Calculated properties

[GGA-PBE] ordered YSc0.5Al0.5N2 (R-3m): lattice constant a = 3.283 Å, length of lattice vector c = 31.77 Å, density = 5.138 g/cm^3, mean NN distance = 2.279 Å, minimum interatomic distance = 2.200 Å
[GGA-PBEsol] CFTS (Cu2FeSnS4) (Fmm2), bismuth on the tin site, 1/4 substitution: lattice constant a = 7.689 Å, b-axis lattice constant = 7.661 Å, length of lattice vector c = 10.54 Å, average nearest-neighbor distance at the 4-coordinate dopant site = 2.653 Å, atomic volume change ΔΩ/Ω_0 = 1.372 %
[GGA-PBEsol] Cu3Ni (Pm-3m), manganese on the copper site, Mn doping level: 8.33%: lattice constant a = 3.547 Å, average nearest-neighbor distance at the 12-coordinate dopant site = 2.512 Å, atomic volume change ΔΩ/Ω_0 = 0.927 %
[PBE+D3(BJ)] Sb2SeSTe (P2/m), Ge substituting for Sb (next to 2 S, 1 Se and 3 Te), 1 in 16: lattice constant a = 7.013 Å, b-axis lattice constant = 4.029 Å, length of lattice vector c = 9.702 Å, average nearest-neighbor distance at the 6-coordinate dopant site = 2.861 Å, atomic volume change ΔΩ/Ω_0 = -1.605 %
[r²SCAN] CsCl-type IrAl, silicon on the aluminum site, 1/16 substitution: lattice constant a = 2.993 Å, average nearest-neighbor distance at the 8-coordinate dopant site = 2.551 Å, atomic volume change ΔΩ/Ω_0 = -0.173 %
[GGA-PBEsol] lanthanum tritelluride (LaTe3), bromine on the tellurium site (4-fold site) in a sheet, 1/24 substitution: lattice constant a = 4.058 Å, b-axis lattice constant = 6.267 Å, vertical height h between the lowest and highest atoms = 7.596 Å, average nearest-neighbor distance at the 4-coordinate dopant site = 3.131 Å, relative change in area per atom = 0.723 %
[r²SCAN] ordered Mg0.25Zn0.75O (Pm): lattice constant a = 5.618 Å, b-axis lattice constant = 3.251 Å, length of lattice vector c = 10.38 Å, density = 4.981 g/cm^3, mean NN distance = 1.968 Å, angle between the a and c axes of the conventional cell = 90.09 degrees
[r²SCAN] Zr2AlC MAX phase: lattice constant a = 3.318 Å, length of lattice vector c = 14.60 Å [measured: a = 3.323, c = 14.57 Å (powder XRD)]
[GGA-PBE] copper (Cu), iron at a substitutional site, 1/27 substitution (remark: doubtful: the k-mesh, or the interpolation on it, may be too coarse): lattice constant a = 3.645 Å, atomic volume change ΔΩ/Ω_0 = 0.163 %
[GGA-PBEsol] cobalt monosilicide (CoSi) (R3), gallium on the silicon site (site 2 of 2), +1.6% biaxial strain in the (111) plane, 1/16 doping: lattice constant a = 6.302 Å, length of lattice vector c = 7.559 Å, average nearest-neighbor distance at the 13-coordinate dopant site = 2.569 Å, atomic volume change ΔΩ/Ω_0 = 0.626 %
[GGA-PBE] ordered AlP0.4As0.6 (Cm), tin on the arsenic site (site 3 of 3), 1/9 substitution: lattice constant a = 6.923 Å, b-axis lattice constant = 3.998 Å, length of lattice vector c = 16.66 Å, average nearest-neighbor distance at the 4-coordinate dopant site = 2.621 Å, atomic volume change ΔΩ/Ω_0 = 1.901 %
[GGA-PBE] CoFe (R-3m), rhodium on the iron site, 1/16 substitution: lattice constant a = 2.543 Å, length of lattice vector c = 12.28 Å, average nearest-neighbor distance at the 12-coordinate dopant site = 2.554 Å, atomic volume change ΔΩ/Ω_0 = 1.144 %
[r²SCAN] TaTi3Si4 (Pmmm), scandium on the titanium site (site 2 of 3), 1/12 substitution: lattice constant a = 3.620 Å, b-axis lattice constant = 4.391 Å, length of lattice vector c = 7.542 Å, average nearest-neighbor distance at the 12-coordinate dopant site = 2.860 Å, atomic volume change ΔΩ/Ω_0 = 1.431 %
[r²SCAN] ordered Cs0.5Rb0.5O (Imm2): lattice constant a = 4.235 Å, b-axis lattice constant = 6.278 Å, length of lattice vector c = 7.307 Å, density = 4.279 g/cm^3, mean NN distance = 2.188 Å, minimum interatomic distance = 1.501 Å
[GGA-PBEsol] ordered ZnS0.5Se0.5 (P-4m2): lattice constant a = 3.886 Å, length of lattice vector c = 5.495 Å, density = 4.840 g/cm^3, mean NN distance = 2.359 Å, average bond length from Zn to its 4 closest atoms = 2.380 Å
[GGA-PBEsol] iron triantimonide skutterudite, bismuth on the antimony site, 1/24 substitution: lattice constant a = 9.059 Å, average nearest-neighbor distance at the 2-coordinate dopant site = 2.574 Å, atomic volume change ΔΩ/Ω_0 = 0.557 %
[r²SCAN] Rh2As (Fm-3m), Sb substituting for As, 1 in 8: lattice constant a = 5.735 Å, average nearest-neighbor distance at the 8-coordinate dopant site = 2.565 Å, atomic volume change ΔΩ/Ω_0 = 2.085 %
[GGA-PBEsol] Pt5NiGe3Si (Amm2), As substituting for Ge (7-fold site), 1 in 9: lattice constant a = 7.354 Å, b-axis lattice constant = 3.479 Å, length of lattice vector c = 11.94 Å, average nearest-neighbor distance at the 7-coordinate dopant site = 2.552 Å, atomic volume change ΔΩ/Ω_0 = 0.261 %
[LDA] Hg2ZnTe3 (Cm), aluminum on the zinc site, 1/5 substitution: lattice constant a = 7.730 Å, b-axis lattice constant = 13.41 Å, length of lattice vector c = 4.434 Å, average nearest-neighbor distance at the 4-coordinate dopant site = 2.636 Å, atomic volume change ΔΩ/Ω_0 = 1.062 %
[PBE+D3(BJ)] ordered GaTe0.375Se0.5S0.125 (P3m1): lattice constant a = 3.881 Å, length of lattice vector c = 32.09 Å
[GGA-PBEsol] In4P3As (P1): lattice constant a = 4.191 Å, b-axis lattice constant = 7.261 Å, length of lattice vector c = 7.261 Å
[PBE+D3(BJ)] Pt4S2Se3Te3 (P3m1), P substituting for Te (site 2 of 3), 1 in 9: lattice constant a = 3.818 Å, length of lattice vector c = 19.24 Å, average nearest-neighbor distance at the 3-coordinate dopant site = 2.374 Å, atomic volume change ΔΩ/Ω_0 = -1.372 %
[PBE+D3(BJ)] 1T-tin diselenide (P-3m1), antimony on the tin site, 1/9 substitution: lattice constant a = 3.838 Å, length of lattice vector c = 6.026 Å, average nearest-neighbor distance at the 6-coordinate dopant site = 2.769 Å, atomic volume change ΔΩ/Ω_0 = 0.349 %
[GGA-PBEsol] palladium (Pd), iridium at a substitutional site, 1/27 substitution: lattice constant a = 3.870 Å, average nearest-neighbor distance at the 12-coordinate dopant site = 2.724 Å, atomic volume change ΔΩ/Ω_0 = -0.177 %